Calculated properties

1. ZrPtSi [Pnma]: PET-OMAD-S (machine-learned potential) cell volume per atom 16 Å^3/atom [expt.: volume = 16.17 Å³/atom (295 K, diffraction)]
2. Co₃ZnSi₅(112̄0) surface [P3m1], 3.8 Å slab: WC DOS near E_F (about ±0.2 eV) 0.682 states/eV per atom
3. CoCu₂ [C2/m]: PBEsol formation energy per atom 0.1 eV atom⁻¹
4. InGaTe₂, Ge-on-Ga substitution in a sheet, 1 out of 9: PBEsol (remark: doubtful) net spin magnetization integrated over the cell 0.500 μ_B, maximum local spin moment 0.053 μ_B
5. Sb₂STe₂ [R3m]: PBE+D3(BJ) length of lattice vector a 4.142 Å, cell length c 29.01 Å
6. HfSi₄C₅ [I4̄], N-on-C substitution (next to 4 Si), 1 out of 20: PBEsol substitution energy -0.9 eV
7. In₂GaP₃ [P3m1], Ge-on-P substitution (next to 4 In), dopant: Ge, 16.7%: AM05 theoretical E_gap (HOMO-LUMO) 0.000 eV
8. Bi4S3Te3 [C2/m]: PET-OMAD-S+D3(BJ) (machine-learned potential) (remark: without LO-TO splitting) maximum zone-center phonon frequency (no LO-TO splitting) 238 cm⁻¹
9. ScAl₂N₃ [Immm], Sn-on-Al substitution, 1 out of 10: LDA theoretical largest energy gap near the Fermi level 1.411 eV, theoretical E_gap (HOMO-LUMO) 0.000 eV
10. Ni₂GeSi [Pmc2₁]: revPBE DOS near E_F (about ±0.2 eV) 0.281 states/eV per atom
11. Pb₃Cd₂Se₅(010) surface [C2/m], 12.0 Å slab: LAK E_vac − E_CBM 3.3 eV
12. AgBiS₂(112̄0) surface [R3̄m], 8.0 Å slab: r2SCAN+rVV10 ionization energy 4.8 eV
13. TaNbO₅ [Pmn2₁]: r2SCAN (remark: doubtful: it includes the strain energy of another functional's geometry) formation energy per atom -2.9 eV atom⁻¹
14. CaHF [F4̄3m], Y-on-Ca substitution, 1 out of 8: LDA (remark: doubtful: it includes the strain energy of another functional's geometry) substitution energy 1.1 eV
15. MoReSe₄ [Cm]: PET-OMAD-S (machine-learned potential) (remark: doubtful: it includes the strain energy of another functional's geometry) formation energy per atom -0.4 eV atom⁻¹
16. NbWS₂Se₂ [P3m1]: PBE+D3(BJ) DOS near E_F (about ±0.4 eV) 0.386 states/eV per atom
17. YScIn₂N₄ [Pmmm], neutral vacancy on the In sublattice, 32-atom cell, chemical potentials of the pure elements: PBEsol formation energy E_f 4.0 eV
18. KNaTeO₃ [P3]: r2SCAN (remark: doubtful: the cell and its end members may not have kept one structure) ΔH_mix relative to K₂TeO₃ (P3̄) and Na₂TeO₃ (P3̄) 24.07 meV atom⁻¹
19. Bi₅SbSeTe₈, neutral Bi antisite on the Te site (site 2 of 8) in a sheet, 30-atom cell, chemical potentials of the pure elements: r2SCAN+D4 (remark: doubtful: it includes the strain energy of another functional's geometry) formation energy E_f 1.1 eV
20. CoNiSi [Pnma]: PBEsol length of lattice vector a 4.909 Å, cell length b 3.643 Å, cell length c 6.986 Å, crystallographic density D_x 7.747 g cm⁻³, average nearest-neighbor distance 2.282 Å, shortest interatomic distance 2.279 Å [expt.: a = 4.964 Å (powder, Guinier X-ray diffraction, on the paper's own axes)]
21. Sb₂S₃ [R3̄m], nanosheet, 1 layer thick: LDA theoretical energy gap 0.7 eV [expt.: bulk Sb2S3 (orthorhombic stibnite, Pnma): band gap = 1.7 eV (single crystal, optical absorption)]
22. double perovskite Ca₃WO₆: r2SCAN length of lattice vector a 5.545 Å, cell length b 5.834 Å, cell length c 9.719 Å, crystallographic density D_x 5.126 g cm⁻³, average nearest-neighbor distance 2.045 Å, β (conventional cell) 124.5 degrees [expt.: a = 5.54, b = 5.79 Å (powder XRD, on the paper's own axes)]
23. RbBSe₃(001) surface [P2₁/c], 8.9 Å slab: PBE ionization energy 4.3 eV
24. wurtzite SiGe [P63mc], (10-10) surface, 6.8 Å film, hydrogen-capped: PBEsol ionization energy 4.5 eV
25. Tl₃NbSe₄ [I4̄3m], Ti-on-Nb substitution, 1 out of 4: r2SCAN (remark: doubtful: it includes the strain energy of another functional's geometry) substitution energy 0.4 eV
26. BiSbSeTe₂ [P1], neutral vacancy on the Bi sublattice (next to 2 Se and 4 Te), 30-atom cell, chemical potentials of the pure elements: PET-OMat-S+D3(BJ) (machine-learned potential) formation energy E_f 2.0 eV
27. alpha-MgH₂, neutral vacancy on the Mg sublattice, 48-atom supercell: HSEsol theoretical largest energy gap near the Fermi level 3.655 eV, theoretical E_gap (HOMO-LUMO) 0.000 eV, net spin magnetization integrated over the cell 2 μ_B, maximum local spin moment 0.184 μ_B
28. tetragonal WSi2 [I4/mmm], (110) surface, 9.1 Å film: PW91 DOS near E_F (about ±0.2 eV) 0.499 states/eV per atom
29. In₂SeS [Cm], nanosheet, 1 layer thick: PBE+D3(BJ) (remark: doubtful) E_vac − E_CBM 4.4 eV
30. MnPtAs [F-43m], (110) surface, 10.5 Å film: PBEsol E_vac − E_F 4.7 eV
31. SnGeSe₄ [P3̄m1], neutral Sn antisite on the Se site (next to 3 Sn), 24-atom cell, chemical potentials of the pure elements: PET-MAD-S 1.6 (machine-learned potential) (remark: doubtful: it includes the strain energy of another functional's geometry) formation energy E_f 0.8 eV
32. ZrTi₄N₅ [I4/m], neutral interstitial O, 30-atom cell, chemical potentials of the pure elements: r2SCAN formation energy E_f 1.1 eV